Calculated properties

We ran GW (G₀W₀@PBEsol) on trigonal InGaN2 (space group P3m1, no. 156) and found that its calculated minimum direct energy gap is 0.987 eV. As measured, In0.5Ga0.5N (alloy, wurtzite, P63mc) has a band gap of 1.75 eV (film, 295 K, optical absorption).
When orthorhombic V2Fe2Nb2Sn5 (space group Ibam, no. 72) is calculated with PBE, the lattice constant a is 8.497 angstrom, the cell length b is 17.47 angstrom and the lattice constant c is 5.353 angstrom.
When monoclinic CdMnPI (space group Cm, no. 8) is calculated with PBEsol, the magnetic moment is 0.00 μ_B/atom.
We ran PBE on tetragonal KSrBr3 (space group P4/mbm, no. 127) and found that its bulk modulus B0 is 17 GPa.
When hexagonal La5Pb3Br (space group P6_3/mcm, no. 193) is calculated with LDA, the electronic DOS in a window of about ±0.4 eV centered on the Fermi energy is 0.805 states/eV per atom.
When In3GaAsSb3 (space group Cm) (+0.75% uniaxial strain along [100]) is calculated with LDA, the calculated energy gap is 0.00 eV.
We ran rev-vdW-DF2 on trigonal Mo4STe7 (space group P3m1, no. 156) (under biaxial strain of -2.4% in the (0001) plane) and found that its perpendicular strain ε⊥ along the (0001) normal is 1.341 %.
When cotunnite-type CaH2 is calculated with HSE06@PBE, the calculated energy gap is 4.16 eV.
We ran PBE+U on trigonal Ge2Cr2O5 (space group P-3m1, no. 164) and found that its electronic DOS in a window of about ±0.2 eV centered on the Fermi energy is 0.285 states/eV per atom, its DOS spin polarization near EF is 71.75 % and its largest local magnetic moment (spin contribution) is 2.660 μB.
When cubic PtAu (space group Pm-3m, no. 221) is calculated with r²SCAN, the electronic DOS in a window of about ±0.2 eV centered on the Fermi energy is 0.767 states/eV per atom, the mean Fermi speed is 4.577 10⁵ m/s, the modulus of rigidity (Hill average) is 28.25 GPa, the polycrystalline Young's modulus (Hill) is 80.99 GPa, the relative energy E_rel vs. the CuPt-type polymorph is 100.7 meV per atom and the Poisson's ratio from the Hill-averaged bulk and shear moduli is 0.433.
We ran HSE06@PBE on AlBN2 (space group P-6m2) (at 2 GPa) and found that its calculated minimum direct energy gap is 3.689 eV.
We ran rev-vdW-DF2 on Sn2SSe (space group P21/m) and found that its V/N is 25.9 Å³/atom.